Calculated properties

formula, space group, case, method, volume [Å³/atom], measured
tungstenite (tungsten disulphide), "P63/mmc, No. 194", -1.5% [1-100] uniaxial strain, r²SCAN+D3(BJ), 18, unstrained WS2 (P63/mmc): volume 17.68 Å³/atom (diffraction)